{"compound": "B7NP6", "space_group": "I-4m2", "method": "DD-RSH-CAM", "calculated energy band gap [eV]": 1.34}
{"compound": "Pd2SrP2", "space_group": "I4/mmm", "method": "HISS", "calculated energy band gap [eV]": 0.00, "measured": "band gap 0 eV (a metal, no gap)"}